First-principles data

ordered Sr$_{0.25}$Ca$_{0.75}$O$_{2}$ (P2, no. 3) by DFT-PBEsol -> one-third of the trace of the high-frequency dielectric tensor 3.475, static refractive index n(0) averaged over directions 1.864
Hg3ZnSe4 (Amm2), at 2 GPa by HISS -> calculated direct band gap 0.736 eV
CdZr$_{3}$N$_{4}$ (I4/mmm, no. 139) by DFT-r2SCAN -> formation energy per atom -1.37 eV per atom
YHfCu$_{2}$ (P4/mmm, no. 123), same cell size and shape as YHfZn$_{2}$ by MS-B86bl -> N(E) within ~0.2 eV of E$_{F}$ 1.066 states/eV per atom, average v$_{F}$ 2.600 10⁵ m/s
SC16 gallium arsenide by HISS -> calculated electronic band gap 0.34 eV; vs measured: GaAs (phase not stated): band gap 1.42 eV (crystalline material)
YNiCuZn (R3m, no. 160) by PET-OMat-S (machine-learned potential) -> G$_{Hill}$ 32.23 GPa, Hill-averaged Young's modulus 85.25 GPa, elastic modulus C$_{11}$ 154.2 GPa, elastic modulus C$_{12}$ 74.18 GPa, elastic modulus C$_{13}$ 48.63 GPa, elastic modulus C$_{33}$ 97.83 GPa
ordered Sc$_{0.5}$In$_{0.25}$Al$_{0.25}$N (P3m1, no. 156) by DFT-HSE06 -> density 4.401 g/cm³, nearest-neighbor distance averaged over all atoms 2.023 Å, unit cell dimension a 3.428 Å, c 10.67 Å, In-site bond length averaged over the 4 nearest neighbours 2.137 Å
ordered SnS$_{0.8}$Se$_{0.2}$ (R$\bar{3}$m, no. 166) by PET-OMAD-S (machine-learned potential) -> average volume per atom 24.1 Å^3/atom
SnSi$_{5}$ (C2/m, no. 12) by optB88-vdW -> effective mass of electrons 0.28 mₑ
chalcopyrite CuBSe$_{2}$, (100) biaxial strain, ε = -1.5% by DFT-r2SCAN (remark: without LO-TO splitting) -> top zone-centre optical mode 592 1/cm
ScAgCr$_{2}$O$_{8}$ (I$\bar{4}$m2, no. 119), at 7.5 GPa by DFT-r2SCAN -> average volume per atom 11.6 Å^3/atom
TlAsTe$_{2}$ (R3m, no. 160) by DFT-PBEsol -> formation energy per atom -0.10 eV per atom
D022 TaNi3 (I4/mmm), +2.4% biaxial strain in the (100) plane by DFT-r2SCAN -> average volume per atom 12.2 Å^3/atom; vs measured: unstrained TaNi3 (I4/mmm): volume 12.26 Å³/atom (diffraction)
Zr$_{2}$Sn (P6$_{3}$/mmc, no. 194) by DFT-PBEsol -> minimum optical phonon frequency ω$_{min}$ at the Γ point (imaginary modes negative) 69.77 1/cm
SrMgMnPt$_{2}$ (I$\bar{4}$m2, no. 119) by DFT-PBEsol (remark: not the ground state) -> formation energy per atom -0.50 eV per atom
ZnGa$_{2}$ (Fm$\bar{3}$m, no. 225) by DFT-PBEsol (remark: doubtful) -> N(E) within ~0.2 eV of E$_{F}$ 0.337 states/eV per atom, average v$_{F}$ 13.20 10⁵ m/s